First-principles data

| Formula | Symmetry | System | observed | Functional | Remark | Result |
|---|---|---|---|---|---|---|
| Cd3ZnSe2Te2 | Pm | S substituting for Se (next to 3 Cd and 1 Zn), 1 in 8 | - | r2SCAN+SOC | doubtful: it includes the strain energy of another functional's geometry | substitution energy -0.06 eV |
| Ga₁₀La₂Ni | I4/mmm, no. 139 | - | a = 4.292, c = 26.41 Å (Ce2NiGa10 type) | r2SCAN | - | lattice constant a 4.344 Å; lattice constant c 26.08 Å |
| (1 0 0)-oriented GeSc₂Te₄ surface | I4̄m2, no. 119 | 11.6 Å film | - | HSE06 | - | electron affinity 3.99 eV |
| PSi | P3̄m1, no. 164 | Sn atom occupying a Si lattice site, 1 in 18 | undoped PSi (Cmc21): band gap 1.71 eV | HSE06+D3(BJ) | - | calculated widest gap near the Fermi level 0.965 eV; calculated gap between filled and empty levels 0.965 eV |
| (0 1 0)-oriented Ag₃AuS₂ surface | Ibam, no. 72 | 12.7 Å film | - | HSE06 | - | ionization energy 5.32 eV |
| (1 0 0)-oriented InNi₄Sn₆ surface | I4̄2m, no. 121 | 10.1 Å film | - | LDA | - | work function 4.61 eV |
| Co₂InNi₂Sb | P6̄m2, no. 187 | - | - | r2SCAN | not the ground state; doubtful; without LO-TO splitting | top optical phonon 247 cm-1 |
| GeMg₄O₈Si | F4̄3m, no. 216 | - | - | revTPSS | - | hole mass (harmonic mean over directions) 2.088 m_e; energy of mixing from Mg2SiO4 and Mg2GeO4 in the Fd-3m structure 4.544 meV/atom |
| PdSi₂Y₃Zn₃ | P6̄2m, no. 189 | - | - | HSE06 | doubtful: it includes the strain energy of another functional's geometry | energy of formation -0.81 eV/atom |
| AlCa₂GaLa₂S₈ | Pm, no. 6 | - | - | PBEsol0 | - | calculated band gap 3.10 eV |
| B3PAsSb | Cm | (010) surface, 8.5 Å film | - | MACE-MPA-0 (machine-learned potential) | - | surface energy 0.82 J/m2 |
| Mo₂NbS₁₀W₂ | Cm, no. 8 | - | - | r2SCAN+D3(BJ) | - | density of states within about 0.4 eV of the Fermi level 0.228 states/eV per atom |